| formula | space group | case | method | remark | result | experiment |
|---|---|---|---|---|---|---|
| VWN2Se2 | P4/mmm | (001) plane strained biaxially by +3% | PBE+D3(BJ) | - | strain normal to the (001) plane -1.282 % | - |
| TeSO6 | R-3 | at 3 GPa | GW (G0W0 from PBEsol) | - | calculated band gap 2.89 eV | - |
| K6MnTe4 | P6_3mc | non-spin-polarized | PBEsol | - | lattice constant a 10.72 Å; lattice constant c 8.240 Å; density 3.239 g/cm³; mean distance to the nearest neighbour 3.045 Å | K6MnTe4 (P63mc): a = 10.911, c = 8.387 Å (diffraction) |
| InGa3Al2N6 | P3m1 | - | GW (G0W0 from PBE) | - | calculated band gap 1.87 eV | - |
| GeSiN2O | Cm | (001) plane strained biaxially by -3.6% | PBEsol | - | energy relative to the unstrained cell 29.58 meV/atom; mean in-plane stress, positive in tension -10.53 GPa | - |
| TiSe (titanium monoselenide) | Pm-3m | - | r2SCAN | - | volume 16.4 Å³ per atom | TiSe (P63/mmc): volume 17.06 Å³/atom (diffraction) |
| VHfCN | P4/mmm | (001) plane strained biaxially by -1% | PBE | - | strain normal to the (001) plane 0.322 % | - |
| NiCdO4 | Amm2 | - | PBEsol | doubtful: it includes the strain energy of another functional's geometry | formation energy -0.33 eV per atom | - |
| Ni2AgIn | P-6m2 | (0001) plane strained biaxially by -1.5% | MACE-MPA-0 (machine-learned potential) | - | volume 16.4 Å³ per atom | - |
| A7 antimony | - | at 1.5 GPa | PBEsol | doubtful | density of states within about 0.2 eV of the Fermi level 0.111 states/eV per atom | - |
| hexagonal pentamolybdenum trisilicide | - | - | revPBE | - | calculated band gap 0.00 eV | Mo5Si3 (I4/mcm): band gap 0 eV (metallic, no gap) |
| Mo4Co3 | R3 | at 10 GPa | MACE-MPA-0 (machine-learned potential) | - | volume 12.8 Å³ per atom | - |
| Si5C3 | R3m | at 2 GPa | PBEsol | - | calculated band gap 0.00 eV | - |
| LaYAl2Se6 | R32 | - | HSE06@PBE | - | calculated smallest direct gap 1.488 eV | - |
| Hf3Zr2Se10 | P-3m1 | -0.5% biaxial strain in the (0001) plane | HSE06@PBE | - | calculated smallest direct gap 2.055 eV | - |
| Fe3CoNi8 | P2/m | (010) plane strained biaxially by +3% | PBEsol | - | magnetic moment 1.24 μB per atom | - |
| TiHf2C2N | I4mm | -4.5% uniaxial strain along [110] | PBE | - | density of states within about 0.2 eV of the Fermi level 0.233 states/eV per atom | - |
| diamond-cubic germanium | Fd-3m | - | PBE | - | Vickers hardness (empirical estimate) 6.655 GPa; longitudinal speed of sound in a polycrystal 4.839 km/s; transverse speed of sound in a polycrystal 2.953 km/s; elastic Debye temperature 337.2 K | Knoop hardness 7.65 GPa, longitudinal speed of sound 5400 m/s, transverse speed of sound 3.1 km/s (293 K), Debye temperature 370 K (diamond) |
| LiCaAlF6 | P-31c | +2% biaxial strain in the (0001) plane | PW91 | - | calculated smallest direct gap 7.607 eV | unstrained LiCaAlF6 (P-31c): band gap 12.65 eV (single crystal, synchrotron VUV reflection and luminescence excitation spectra) |
| Fe2Co21B6 | Fm-3m | - | rSCAN | - | density of states within about 0.4 eV of the Fermi level 0.923 states/eV per atom; spin polarisation near the Fermi level -60.03 %; largest spin moment on one atom 3.096 μB | - |
| PtCo2Al6 | P4/mmm | at 8 GPa | PBE | - | density of states within about 0.2 eV of the Fermi level 0.487 states/eV per atom | - |
| RbAu (rubidium auride) | Pm-3m | (001) plane strained biaxially by -4.5% | PBE0 | - | calculated band gap 0.00 eV | - |
| KGdCr2O6 | P4/mmm | at the lattice parameters of KGdMo2O6 | PBE | - | magnetic moment 1.10 μB per atom | - |
| cubic perovskite cesium strontium fluoride | - | - | PET-OMat-S (machine-learned potential) | - | lowest optical phonon at the zone centre (negative if imaginary) 38.86 cm⁻¹ | - |
| ZnSnPSb | Pmm2 | - | PET-OMat-S (machine-learned potential) | without LO-TO splitting | highest zone-center phonon 275 cm⁻¹ | - |
| Ni7Ru | Fm-3m | - | PBEsol | - | lowest optical phonon at the zone centre (negative if imaginary) 127.7 cm⁻¹ | - |
| SnReSTe3 | P3m1 | - | r²SCAN+rVV10 | - | formation energy 0.08 eV per atom | - |
| Rb2Se3 | Cmc21 | -0.75% uniaxial strain along [010] | vdW-DF-C09 | - | hole mass (harmonic mean over directions) 1.246 m_e; energy relative to the unstrained cell 0.132 meV/atom; uniaxial stress, positive in tension -0.180 GPa | - |
| CdZnMn4O8 | F222 | - | RPBE | - | magnetic moment 0.00 μB per atom | - |
| InAu3O2 | Pmma | - | r2SCAN | doubtful | lattice constant a 7.650 Å; lattice constant b 6.102 Å; lattice constant c 4.957 Å; mean distance from the Au site to its 2 nearest neighbours 2.055 Å | - |
| Cs2Ge2Cl3Br3 | Cm | - | PET-OMat-S (machine-learned potential) | - | lowest optical phonon at the zone centre (negative if imaginary) 17.90 cm⁻¹ | - |
| CdZnF4 | Cmmm | - | PBE+U | - | volume 13.5 Å³ per atom | - |